- triclinic SnSO4 (tin(II) sulfate) (P-1): HSE clamped-ion dielectric permittivity ε(∞) 3.45, refractive index n 1.86, optical birefringence 0.082, normal-incidence reflectance below the band gap 0.090, clamped-ion polarisability 9.03 Å³ per formula unit
- monoclinic ZnMoO4 (zinc molybdenum oxide) (C2/c): r²SCAN and r²SCAN+rVV10 clamped-ion dielectric permittivity ε(∞) 4.64, ionic dielectric constant ε_ion 10.5, refractive index n 2.15, optical birefringence 0.376, normal-incidence reflectance below the band gap 0.134, clamped-ion polarisability 9.17 Å³ per formula unit
- trigonal PdCaF6 (P-31c): HSE clamped-ion dielectric permittivity ε(∞) 2.47, refractive index n 1.57, optical birefringence 0.024, normal-incidence reflectance below the band gap 0.049, clamped-ion polarisability 8.84 Å³ per formula unit
- tetragonal HfZrO4 (hafnium zirconate) (I4_1md): HSE clamped-ion dielectric permittivity ε(∞) 4.52, refractive index n 2.13, optical birefringence 0.099, normal-incidence reflectance below the band gap 0.130, clamped-ion polarisability 8.66 Å³ per formula unit
- monoclinic In2Au2Se3S (C2): HSE clamped-ion dielectric permittivity ε(∞) 7.40, refractive index n 2.72, optical birefringence 0.086, normal-incidence reflectance below the band gap 0.214, clamped-ion polarisability 33.7 Å³ per formula unit
- BiMg2O2(AsO4) (Cmcm): r²SCAN (remark: has imaginary modes) clamped-ion dielectric permittivity ε(∞) 3.43, refractive index n 1.85, optical birefringence 0.135, normal-incidence reflectance below the band gap 0.089, clamped-ion polarisability 14.0 Å³ per formula unit, highest infrared-active longitudinal optical mode frequency 965 cm^-1
- rhombohedral Ru3Zr2Sb2 (R3m): r²SCAN clamped-ion dielectric permittivity ε(∞) 23.7, ionic dielectric constant ε_ion 20.7, refractive index n 4.86, optical birefringence 0.077, normal-incidence reflectance below the band gap 0.434, clamped-ion polarisability 27.1 Å³ per formula unit
- trigonal ZrWMoO8 (zirconium tungstomolybdate) (P3m1): r²SCAN and r²SCAN+rVV10 clamped-ion dielectric permittivity ε(∞) 3.80, ionic dielectric constant ε_ion 7.39, refractive index n 1.95, optical birefringence 0.149, normal-incidence reflectance below the band gap 0.104, clamped-ion polarisability 19.3 Å³ per formula unit
- tetragonal GaIn4AgSe8 (P-42m): HSE clamped-ion dielectric permittivity ε(∞) 6.75, refractive index n 2.60, optical birefringence 0.013, normal-incidence reflectance below the band gap 0.197, clamped-ion polarisability 60.8 Å³ per formula unit
- rhombohedral PtMgF6 (R-3): r²SCAN clamped-ion dielectric permittivity ε(∞) 2.56, ionic dielectric constant ε_ion 1.95, refractive index n 1.60, optical birefringence 0.020, normal-incidence reflectance below the band gap 0.053, clamped-ion polarisability 7.99 Å³ per formula unit
- rhombohedral Lu4Sr3O9 (R3): HSE clamped-ion dielectric permittivity ε(∞) 3.50, refractive index n 1.87, optical birefringence 0.024, normal-incidence reflectance below the band gap 0.092, clamped-ion polarisability 26.6 Å³ per formula unit
- K2AlF5 (P4/mmm): HSE clamped-ion dielectric permittivity ε(∞) 1.78, refractive index n 1.33, optical birefringence 0.022, normal-incidence reflectance below the band gap 0.021, clamped-ion polarisability 6.34 Å³ per formula unit
- monoclinic SrGeP2O8 (C2/m): r²SCAN clamped-ion dielectric permittivity ε(∞) 2.80, ionic dielectric constant ε_ion 7.94, refractive index n 1.67, optical birefringence 0.023, normal-incidence reflectance below the band gap 0.064, clamped-ion polarisability 13.1 Å³ per formula unit
- hexagonal MoWSe3S (P-6m2): r²SCAN and r²SCAN+rVV10 clamped-ion dielectric permittivity ε(∞) 12.1, ionic dielectric constant ε_ion 0.20, refractive index n 3.47, optical birefringence 1.363, normal-incidence reflectance below the band gap 0.306, clamped-ion polarisability 22.5 Å³ per formula unit
- monoclinic FeTaO4 (iron orthotantalate) (P2/c): r²SCAN+U and HSE06 clamped-ion dielectric permittivity ε(∞) 5.21, ionic dielectric constant ε_ion 20.6, refractive index n 2.28, optical birefringence 0.109, normal-incidence reflectance below the band gap 0.153, clamped-ion polarisability 9.15 Å³ per formula unit
- Bi2O2Se (I4/mmm): HSE clamped-ion dielectric permittivity ε(∞) 10.4, refractive index n 3.23, optical birefringence 0.388, normal-incidence reflectance below the band gap 0.277, clamped-ion polarisability 16.8 Å³ per formula unit; vs measured: electronic permittivity 13.3 (single crystal, in the basal plane, infrared reflectivity fit)
- monoclinic MnBr2·2H2O (C2/m): HSE clamped-ion dielectric permittivity ε(∞) 2.97, refractive index n 1.72, optical birefringence 0.143, normal-incidence reflectance below the band gap 0.070, clamped-ion polarisability 12.2 Å³ per formula unit
- MgHgS2 (Pna21): r²SCAN clamped-ion dielectric permittivity ε(∞) 5.42, ionic dielectric constant ε_ion 5.82, refractive index n 2.33, optical birefringence 0.028, normal-incidence reflectance below the band gap 0.159, clamped-ion polarisability 13.8 Å³ per formula unit
- trigonal YbI2 (ytterbium diiodide) (P-3m1): HSE clamped-ion dielectric permittivity ε(∞) 3.87, refractive index n 1.97, optical birefringence 0.110, normal-incidence reflectance below the band gap 0.106, clamped-ion polarisability 13.7 Å³ per formula unit
- tetragonal Co2Sr3O4Cl2 (I4/mmm): HSE clamped-ion dielectric permittivity ε(∞) 3.87, refractive index n 1.97, optical birefringence 0.057, normal-incidence reflectance below the band gap 0.106, clamped-ion polarisability 21.0 Å³ per formula unit
- monoclinic Li3TaO4 (trilithium tantalate) (C2/m): r²SCAN clamped-ion dielectric permittivity ε(∞) 3.72, ionic dielectric constant ε_ion 31.8, refractive index n 1.93, optical birefringence 0.292, normal-incidence reflectance below the band gap 0.100, clamped-ion polarisability 8.45 Å³ per formula unit
- orthorhombic Rb2Pt(CN)4 (rubidium platinocyanide) (Imma): HSE clamped-ion dielectric permittivity ε(∞) 2.49, refractive index n 1.58, optical birefringence 0.104, normal-incidence reflectance below the band gap 0.050, clamped-ion polarisability 18.4 Å³ per formula unit
- SiP (R-3m): HSE clamped-ion dielectric permittivity ε(∞) 8.50, refractive index n 2.92, optical birefringence 0.507, normal-incidence reflectance below the band gap 0.239, clamped-ion polarisability 6.98 Å³ per formula unit
- tetragonal LiCsBr2 (P4/nmm): r²SCAN and r²SCAN+rVV10 clamped-ion dielectric permittivity ε(∞) 2.80, ionic dielectric constant ε_ion 3.83, refractive index n 1.67, optical birefringence 0.022, normal-incidence reflectance below the band gap 0.063, clamped-ion polarisability 11.5 Å³ per formula unit
- Na2Tm2B2TeO10 (P21/c): HSE clamped-ion dielectric permittivity ε(∞) 3.05, refractive index n 1.75, optical birefringence 0.023, normal-incidence reflectance below the band gap 0.074, clamped-ion polarisability 19.3 Å³ per formula unit
- monoclinic AuNbP2O8 (C2/m): r²SCAN (remark: has imaginary modes) clamped-ion dielectric permittivity ε(∞) 3.34, refractive index n 1.83, optical birefringence 0.113, normal-incidence reflectance below the band gap 0.086, clamped-ion polarisability 20.2 Å³ per formula unit, highest infrared-active longitudinal optical mode frequency 1241 cm^-1
- tetragonal Li2GeVO5 (P4/nmm): r²SCAN+U and HSE06 clamped-ion dielectric permittivity ε(∞) 3.32, ionic dielectric constant ε_ion 11.4, refractive index n 1.82, optical birefringence 0.072, normal-incidence reflectance below the band gap 0.085, clamped-ion polarisability 9.94 Å³ per formula unit
- β-LVOP: r²SCAN+U and HSE06 clamped-ion dielectric permittivity ε(∞) 3.39, ionic dielectric constant ε_ion 6.12, refractive index n 1.84, optical birefringence 0.160, normal-incidence reflectance below the band gap 0.088, clamped-ion polarisability 8.87 Å³ per formula unit
- orthorhombic CaWO4 (calcium wolframate) (Cmc2_1): r²SCAN (remark: has imaginary modes) clamped-ion dielectric permittivity ε(∞) 4.72, refractive index n 2.17, optical birefringence 0.155, normal-incidence reflectance below the band gap 0.137, clamped-ion polarisability 10.2 Å³ per formula unit, highest infrared-active longitudinal optical mode frequency 906 cm^-1; vs measured: CaWO4 (I41/a): refractive index 1.94 (at 420 nm); CaWO4 (scheelite, I41/a): electronic permittivity 3.75 (along c), size of the birefringence 0.016 (single crystal, at 589 nm)
- orthorhombic FeTlO3 (Pnma): r²SCAN+U and HSE06 clamped-ion dielectric permittivity ε(∞) 6.56, ionic dielectric constant ε_ion 48.5, refractive index n 2.56, optical birefringence 0.088, normal-incidence reflectance below the band gap 0.192, clamped-ion polarisability 8.87 Å³ per formula unit
- antiperovskite Sr3SbN (Pm-3m): HSE clamped-ion dielectric permittivity ε(∞) 7.85, refractive index n 2.80, optical birefringence 0.000, normal-incidence reflectance below the band gap 0.225, clamped-ion polarisability 22.8 Å³ per formula unit
- Al2WO6 (P42/mnm): r²SCAN clamped-ion dielectric permittivity ε(∞) 4.49, ionic dielectric constant ε_ion 14.9, refractive index n 2.12, optical birefringence 0.119, normal-incidence reflectance below the band gap 0.129, clamped-ion polarisability 11.1 Å³ per formula unit